Simulation summary

compound	space group	system	functional	remark	result	measured
ordered Cd0.2Hg0.6Zn0.2Te	R3m, No. 160	-	PET-OMat-S (machine-learned potential)	-	stiffness matrix element C44 13.33 GPa; Poisson's ratio (Voigt–Reuss–Hill average) 0.304; longitudinal sound velocity vl (polycrystalline) 2.838 km/s; transverse sound velocity vt of the polycrystalline aggregate 1.507 km/s; θD^el 152.8 K	-
AgYOSe(11-20) surface	R-3m, No. 166	3.9 Å film	LDA	-	valence band maximum below the vacuum level 5.42 eV	-
Ir2Nb3Ti3	R32, No. 155	neutral missing Nb atom (VNb), 32-atom cell, from the pure elements	PBEsol	-	formation enthalpy 2.98 eV	-
GaCdSbSe(11-20) surface	R3m, No. 160	6.5 Å film	r²SCAN+SOC	doubtful: it includes the strain energy of another functional's geometry	surface formation energy 0.45 J/m^2	-
SnPb5S4Se2(10-10) surface	P-3m1, No. 164	10.9 Å film	HSE06	-	electron affinity (EA) 3.81 eV	-
ScGe2	Cmcm, No. 63	-	PET-OMat-S (machine-learned potential)	-	formation enthalpy -0.57 eV/atom	-
padmaite (BiPdSe)	-	-	PBEsol	-	mean density of states in a window of roughly ±0.4 eV centred on EF 0.411 states/eV per atom	-
Ti8CN4	R-3m, No. 166	neutral interstitial Ar atom (Ar_i), 26-atom cell, from the pure elements	r²SCAN-L	doubtful: it includes the strain energy of another functional's geometry	formation enthalpy 7.70 eV	-
Co2MoTi3(101) surface	P4/mmm, No. 123	5.7 Å film	HISS	-	mean density of states in a window of roughly ±0.2 eV centred on EF 0.493 states/eV per atom	-
gamma-H4NBr	-	2D form, 2 layers	r²SCAN+D3(BJ)	-	me* 0.44 m_e	-
BaSbO2Cl	Cmcm, No. 63	-	r²SCAN+D3(BJ)	-	computed smallest direct gap 3.383 eV	-
In4AlN3P2	R3m	(11-20) surface, 3.7 Å film	r²SCAN+rVV10	-	valence band maximum below the vacuum level 5.37 eV	-
Ag2Cu3Al8	Cmmm	(110) surface, 13.7 Å film	r2SCAN	-	mean density of states in a window of roughly ±0.2 eV centred on EF 0.308 states/eV per atom	-
AlScYMg	F-43m, No. 216	neutral Al on the Y site (AlY), 32-atom cell, from the pure elements	HSE06	doubtful: it includes the strain energy of another functional's geometry	formation enthalpy 1.06 eV	-
Al3P2Sb	Imm2, No. 44	-	r²SCAN+D4	-	computed smallest direct gap 1.004 eV	-
PtSnTiS6	R3, No. 146	-	SevenNet-0+D3(BJ) (machine-learned potential)	doubtful: it relaxed to a cell whose proportions differ from the given one's by over 8%	bulk modulus B0 43 GPa	-
Ca2Ni	Cmcm	-	SevenNet-l3i5 (machine-learned potential)	-	lowest zone-centre optic mode frequency (negative when imaginary) 84.74 cm⁻¹	-
AuBa2P	Fm-3m, No. 225	-	LDA	-	computed smallest direct gap 0.680 eV	-
HfGeO4	P4/nbm, No. 125	-	r²SCAN+D3(BJ)-ATM	-	V/N 10.1 Å3/atom	HfGeO4 (I41/a): volume 10.34 Å³/atom (diffraction)
PbMnTeO6(11-20) surface	P312, No. 149	10.2 Å film	LDA+U	not the ground state	magnetization M 0.33 μ_B/atom	-
Zr2NiGeSi	C2/m	-	PBEsol	-	formation enthalpy -0.96 eV/atom	-
InNi3(100) surface	I4/mmm, No. 139	3.8 Å film	PBEsol+SOC	-	magnetization M 0.27 μ_B/atom	-
NbTa2TiC4	P4mm, No. 99	Sc on the Ta site (ScTa) (site 1 of 2), 1 in 8	AM05	doubtful: it includes the strain energy of another functional's geometry	energy of substitution -0.34 eV	-
TaAlSe3S	C2/m, No. 12	-	r²SCAN+D3(BJ)	-	formation enthalpy -0.92 eV/atom	-